DFT results

We ran HSE06 on Na2ZrGe2O7 (space group P-1) and found that its calculated bandgap is 5.68 eV.
When La3PI3 (space group I4132) is calculated with r2SCAN, the compression modulus is 35 GPa.
When a neutral iron-site vacancy in orthorhombic gallium ferrite (Fe-rich) is calculated with r2SCAN+U, the defect formation enthalpy ΔH_f is 7.77 eV.
Experimentally, GaS (P63/mmc) has a smallest direct gap of 3.05 eV (hexagonal). We ran HSE06 on 2H-gallium(II) sulfide and found that its calculated minimum vertical gap between the valence and conduction bands is 2.76 eV.
We ran r2SCAN+rVV10 on Zn2SrAs2 (space group P-3m1) and found that its m_e* is 0.17 m_e.
We ran r2SCAN+rVV10 on TaBa2Li3N4 (space group C2/c) and found that its elongation of the Wulff polyhedron is 1.04, its equilibrium crystal shape (ECS) flatness is 1.319, its Wulff area fraction of the main facet family is 29 %, its Wulff-shape surface energy Σγ_hkl A_hkl/ΣA_hkl is 0.96 J/m2, its 5 nm particle formation energy is -0.953 eV/atom and its sphericity of the equilibrium crystal shape is 0.91.
We ran r2SCAN on AgAuZn2 (space group Fm-3m) and found that its D_calc is 11.65 g/cm3, its energy relative to the most stable decomposition products is -4 meV atom⁻¹, its cohesive energy per atom is 2.45 eV/atom and its density of states at the Fermi level is 0.23 per eV per atom.
When interstitial bromine in CaSi2B2O8 (space group Pnma) is calculated with the study of a defect (r2SCAN, against HSE06's band edges), the defect formation energy (DFE) with E_F at the center of the band gap, under defect-favoring growth conditions is 4.90 eV and the energy to form the interstitial from its elemental reservoir at a mid-gap Fermi level is 3.82 eV.
In experiments on Co3O4 (Fd-3m), the formation enthalpy is -891 kJ/mol (298 K). When spinel tricobalt tetroxide is calculated with r2SCAN, the ΔE_f is -1.37 eV/atom.
When ordered Mg0.5Hg0.5Te (space group R3m) is calculated with r2SCAN, the lowest E_f (antisite pair) is 0.02 eV.
When RuIr2Si2 (space group P-3m1) is calculated with r2SCAN, the ΔE_f is -0.59 eV/atom.
When the (0001) face of Fe2Mn3Ge3 (space group P6_3/mcm) is calculated with r2SCAN, the surface energy γ is 1.24 J/m2.
We ran r2SCAN on GaRuO4 (space group P21/c) and found that its cell volume per atom is 10.3 Å³/atom.
We ran r2SCAN on Ba3CuGa2 (space group C2/c) and found that its ΔE_f is -0.32 eV/atom.
When the (10-2) surface of HfZrO (space group P21/c) is calculated with r2SCAN, the surface energy γ is 1.91 J/m2.
When C14 zirconium dialuminide (space group P6_3/mmc) is calculated with r2SCAN, the lowest E_f (antisite pair) is 3.21 eV.
We ran r2SCAN+rVV10 on Sc6SeS5 (space group C2/m) and found that its total magnetic moment per atom is 0.00 μB/atom.
We ran the study of a defect (r2SCAN, against HSE06's band edges) on interstitial hydrogen in skutterudite cobalt triarsenide and found that its defect formation energy (DFE) with E_F at the center of the band gap, under defect-favoring growth conditions is 1.26 eV.
We ran r2SCAN+rVV10 on the (001) face of Ta4N5 (space group I4/m) and found that its workfunction is 2.98 eV.
When Cu2MgSnSe4 (space group I-4) is calculated with HSE06, the total magnetic moment per atom is 0.00 μB/atom.
When interstitial fluorine in Al5Pd6 (space group Immm) is calculated with r2SCAN (remark: with the framework broken), the F binding energy (one added atom) is 2.47 eV.
We ran r2SCAN on the (110) surface of ScMo2O6 (space group P42/mnm) and found that its surface energy γ is 0.85 J/m2.
When MgGeTeO6 (space group P4_2nm) is calculated with r2SCAN, the ΔE_f is -1.79 eV/atom.
Measurements on AuMg3 (P-3c1) find a volume of 19.73 Å³/atom (diffraction). We ran r2SCAN on AuMg3 (space group P-3c1) and found that its cell volume per atom is 19.9 Å³/atom.